DFT results

InGa2AlAs4 [Pm], +2.4% uniaxial strain along [010] / DFT-LDA (remark: doubtful: the gap is so narrow that the bands may be inverted) / electron effective mass m* 0.02 mₑ
B1 indium(III) phosphide / GGA-PBE / average volume per atom 21.2 Å³/atom; vs lab value: InP (F-43m): volume 25.27 Å³/atom (diffraction)